Crystal  Space group  System  Functional  Remark  Result
Gd2MgZrO6 (gadolinium magnesium zirconium oxide)  R3  -  HSE06  the magnetic order is undecided  magnetic moment 0.00 μ_B/atom
ordered ZnSe0.25S0.75  P-43m  -  r²SCAN  -  ΔEf -0.94 eV atom⁻¹
ordered Ge0.2Si0.8C  P2_1  -  r2SCAN+rVV10  -  shear modulus 193 GPa; Young's modulus E 449 GPa
Hg2SO3F4  P21/c  -  HSEsol  -  computed lowest direct bandgap 3.09 eV; computed energy gap including spin-orbit interaction 2.89 eV; mass density 6.39 g cm⁻³; energy above the convex hull of competing phases 32 meV/atom
ZrTaC2 (zirconium tantalum carbide)  R-3m  -  r²SCAN  -  ΔEf -0.87 eV atom⁻¹
Ni2SiP  Pbca  pH: 7  a Pourbaix diagram (r2SCAN, with tabulated energies of ions and oxides)  -  thermodynamic driving force for aqueous decomposition at pH 7 and a potential of 0.6 V 3.18 eV atom⁻¹; proportion of atoms other than O and H forming aqueous or gaseous species at 0.6 V and pH 7 38 %; volume ratio of oxygen-containing solid products to the parent phase at pH 7 and 0.6 V 2.9
Cu3Ti2Ta2O12 (copper titanium tantalum oxide)  Pn-3  (210) slab  r2SCAN+U  may be polar  surface energy 1.48 J/m2
V2W intermetallic  P-3m1  (10-10) slab  r²SCAN  -  electron work function 3.89 eV